DFT results

Q: What does r2SCAN give for HfNbCu (P4/nmm)?
A: The formation energy is -0.10 eV/atom.

Q: What does r2SCAN give for MnAu3Al (P21/m)?
A: The formation energy is -0.34 eV/atom.

Task: estimate the r2SCAN result for Ba2YF7 (C2/c).
Answer: formation energy -4.30 eV/atom

Q: What does r2SCAN give for Zr<sub>2</sub>ZnC (P6<sub>3</sub>/mmc, hexagonal)?
A: The formation energy is -0.58 eV/atom.

Task: estimate the r²SCAN+rVV10 result for NiAs-type TiSb.
Answer: formation energy -0.58 eV/atom
As measured, it has a formation enthalpy of -0.656 eV per atom (give or take 0.025, at 298 K, by direct synthesis calorimetry).

Task: estimate the r2SCAN result for Ni<sub>3</sub>AlO<sub>6</sub> (R3, rhombohedral).
Answer: formation energy -1.59 eV/atom

Task: estimate the rev-vdW-DF2 result for MgSb<sub>2</sub>Te<sub>4</sub> (R-3m, rhombohedral).
Answer: formation energy -0.32 eV/atom

Task: estimate the r2SCAN result for ScNb<sub>2</sub>O<sub>6</sub> (P2<sub>1</sub>/c, monoclinic).
Answer: formation energy -3.13 eV/atom

Task: estimate the r²SCAN+D4 result for ordered SbTe<sub>0.5</sub>S<sub>2.5</sub> (Cmcm, orthorhombic).
Answer: formation energy -0.08 eV/atom

Task: estimate the r2SCAN result for MnBe<sub>3</sub> (P4/mmm, tetragonal).
Answer: formation energy -0.11 eV/atom

Q: What does r²SCAN+U give for rhombohedral BiFeO<sub>3</sub> (R3c, rhombohedral)?
A: The formation energy is -1.53 eV/atom.

Task: estimate the r²SCANh result for wolframite-type ScTaO<sub>4</sub>.
Answer: formation energy -3.51 eV/atom

Q: What does HSE06 give for Tl<sub>6</sub>WO<sub>12</sub> (R-3, rhombohedral)?
A: The formation energy is -0.90 eV/atom.

Task: estimate the r2SCAN result for Zr<sub>2</sub>Cd (I4/mmm, tetragonal).
Answer: formation energy -0.13 eV/atom

Q: What does vdW-DF-cx give for Cs2Se (Pnma)?
A: The formation energy is -1.16 eV/atom.

Task: estimate the r2SCAN result for La<sub>3</sub>Ni<sub>4</sub>As<sub>4</sub> (Immm, orthorhombic).
Answer: formation energy -1.05 eV/atom